{"formula": "CoCu₃Ni", "sg": "R3m, #160", "case": "(112̄0) facet, 6.2 Å film", "xc": "DFT (PBEsol)", "surface energy γ [J/m^2]": 2.28}
{"formula": "CoFeNiPt", "sg": "R3m, #160", "case": "(112̄0) facet, 6.5 Å film", "xc": "DFT (PBEsol)", "workfunction [eV]": 4.73}
{"formula": "Ca₆O₂SiSn", "sg": "Fm3̄m, #225", "xc": "AM05", "alloy formation enthalpy from the Imma parent compounds Ca₃SiO and Ca₃SnO [meV/atom]": 6.283}
{"formula": "alpha-O₄Sr₂V", "sg": "I4/mmm, #139", "case": "vanadium-site Cr, 1 in 5", "xc": "r²SCAN+rVV10", "DOS within ~0.4 eV of EF [states/eV per atom]": 0.199, "spin polarization near EF [%]": 91.55, "cell spin magnetic moment [Bohr magnetons]": 5.997, "maximum site-projected spin moment [Bohr magnetons]": 2.364}
{"formula": "pentaniobium trisilicide", "sg": "P6₃/mcm, #193", "case": "Si-site Bi, 1 in 12", "xc": "HSE12s", "remark": "doubtful: the average over energy may be far from the value at the Fermi level itself, and can even change the other way", "DOS within ~0.4 eV of EF [states/eV per atom]": 0.454}
{"formula": "GeN₈Sn₅", "sg": "R3̄m, #166", "xc": "DFT (PBEsol)", "computed VBM–CBM gap [eV]": 0.30}
{"formula": "Pb3GeTe12", "sg": "I4/mmm", "xc": "PET-MAD-S 1.6 (machine-learned potential)", "remark": "doubtful: the cell and its end members may not have kept one structure", "alloy formation enthalpy from the P4/mmm parent compounds PbTe₃ and GeTe₃ [meV/atom]": 2.012}
{"formula": "Au₂I₄RbTl", "sg": "I222, #23", "case": "(001) facet, 4.3 Å film", "xc": "HISS+SOC", "electron affinity χ [eV]": 2.73}
{"formula": "Mo4C3", "sg": "R3m", "case": "(11-20) surface, 7.5 Å film", "xc": "HSE06 hybrid DFT", "DOS within ~0.2 eV of EF [states/eV per atom]": 0.359}
{"formula": "AgGa₂NaSe₄", "sg": "I4̄, #82", "xc": "r2SCAN meta-GGA", "harmonic average of the effective mass of holes over crystal directions [m₀]": 0.449, "GH [GPa]": 12.41, "VRH Young's modulus [GPa]": 34.11, "highest phonon frequency at q = 0 for the cell used in the calculation [cm⁻¹]": 256.1, "Poisson's ratio (Hill)": 0.375, "longitudinal wave velocity of the polycrystalline aggregate [km/s]": 3.625}
{"formula": "GaN₂Y", "sg": "P3m1, #156", "case": "(112̄0) facet, 5.3 Å film", "xc": "HSE06 hybrid DFT", "⟨dNN⟩ [Å]": 1.969, "z_max − z_min of the slab's atomic positions [Å]": 3.790, "shortest interatomic distance d_min [Å]": 1.852}
{"formula": "AgLaPb", "sg": "P6₃mc, #186", "case": "(112̄0) facet, 4.9 Å film", "xc": "r2SCAN meta-GGA", "electron affinity χ [eV]": 3.62}
{"formula": "AsSr₂", "sg": "I4/mmm, #139", "case": "neutral Sr-site vacancy (9-fold site), 30-atom cell, As-rich", "xc": "r2SCAN meta-GGA", "remark": "doubtful", "formation energy E_f [eV]": -0.45}
{"formula": "Zr2NbSi2", "sg": "P4/mbm", "case": "neutral H interstitial, 30-atom cell, from the pure elements", "xc": "DFT (PBEsol)", "formation energy E_f [eV]": -0.97}
{"formula": "AgHgLa₄MgSn", "sg": "Pmmm, #47", "xc": "r2SCAN meta-GGA", "volume [Å^3/atom]": 30.0}
{"formula": "Al₅Co₂Ni₂Ru", "sg": "Amm2, #38", "xc": "r2SCAN meta-GGA", "total magnetic moment per atom [Bohr magnetons per atom]": 0.15}
{"formula": "CeSb", "sg": "Fm-3m", "xc": "rMS-RPBEl", "maximum site-projected spin moment [Bohr magnetons]": 0.798, "measured": "ordered moment 2 μB (magnetically ordered phases, for Ce, quoted from earlier experiments)"}
{"formula": "Al₂AuTi", "sg": "P4/mmm, #123", "case": "neutral Au-site vacancy, 32-atom cell", "xc": "DFT (PBEsol)", "DOS within ~0.4 eV of EF [states/eV per atom]": 0.544}
{"formula": "AgRuScZr", "sg": "P4mm, #99", "xc": "HSE06 hybrid DFT", "DOS within ~0.2 eV of EF [states/eV per atom]": 0.627, "average band velocity magnitude at EF [10⁵ m/s]": 4.036}
{"formula": "AgFeSc₂", "sg": "P4/mmm, #123", "case": "neutral antisite Ag on the Sc sublattice, 32-atom cell", "xc": "OFR2", "DOS within ~0.4 eV of EF [states/eV per atom]": 0.588}
{"formula": "Ag₂Sn", "sg": "I4/mmm, #139", "case": "(100) facet, 3.6 Å film", "xc": "HSE06 hybrid DFT", "computed VBM–CBM gap [eV]": 0.00}
{"formula": "Ge₃Sc₄Si", "sg": "Cm, #8", "xc": "r2SCAN meta-GGA", "mass density [g/cm³]": 4.689, "⟨dNN⟩ [Å]": 2.654, "lattice parameter a [Å]": 8.034, "lattice parameter b [Å]": 7.479, "c lattice constant [Å]": 5.406, "interaxial angle β in the conventional cell [°]": 111.8}
{"formula": "AsAuBi", "sg": "P2₁3, #198", "case": "(001) facet, 6.6 Å film", "xc": "BLYP", "computed minimum direct band gap [eV]": 0.224}
{"formula": "PdZrAs2", "case": "(100) film, about 8 Å thick (on the ordered crystal's own axes), with Zn for the outermost Pd", "xc": "WC", "remark": "doubtful", "workfunction [eV]": 4.39}
{"formula": "BiLiSr", "sg": "P4/nmm, #129", "case": "Li-site Zn, 1 in 8", "xc": "r2SCAN meta-GGA", "lattice parameter a [Å]": 4.836, "c lattice constant [Å]": 7.536, "average of the 4 shortest interatomic distances from the doping site [Å]": 2.956, "relative change in volume per atom [%]": -0.164}
{"formula": "Cl₆PoRb₂", "sg": "I4/m, #87", "case": "(101) facet, 17.9 Å film", "xc": "DFT-LDA", "electron affinity χ [eV]": 3.63}
{"formula": "Fe₂Ni₃Pt₅", "sg": "P4/mmm, #123", "case": "(101) facet, 10.6 Å film", "xc": "DFT (PBEsol)", "DOS within ~0.2 eV of EF [states/eV per atom]": 1.227, "spin polarization near EF [%]": -45.21, "maximum site-projected spin moment [Bohr magnetons]": 3.051}
{"formula": "HgLa₂Rh₃", "sg": "R3̄m, #166", "xc": "r2SCAN meta-GGA", "E_form [eV atom⁻¹]": -0.61}
{"formula": "SC16 gallium arsenide", "sg": "Pa3̄, #205", "case": "Ga-site Be, 1 in 32", "xc": "r2SCAN meta-GGA", "lattice parameter a [Å]": 6.936, "average of the 4 shortest interatomic distances from the doping site [Å]": 2.325, "relative change in volume per atom [%]": -1.107}
{"formula": "Cr₂O₈Sr₃", "sg": "C2, #5", "case": "neutral Sr-site vacancy (8-fold site), 26-atom cell, from the pure elements", "xc": "HSE06 hybrid DFT", "remark": "doubtful: it includes the strain energy of another functional's geometry", "formation energy E_f [eV]": 6.48}
{"formula": "Al₉Ru₂Y₃", "sg": "Immm, #71", "case": "neutral Al-site vacancy (10-fold site), 42-atom cell", "xc": "DFT (PBEsol)", "DOS within ~0.4 eV of EF [states/eV per atom]": 0.481}
{"formula": "GaIn₃Se₂Te₂", "case": "free-standing 2D crystal", "xc": "SevenNet-l3i5+D3(BJ) (machine-learned potential)", "E_form [eV atom⁻¹]": -0.31}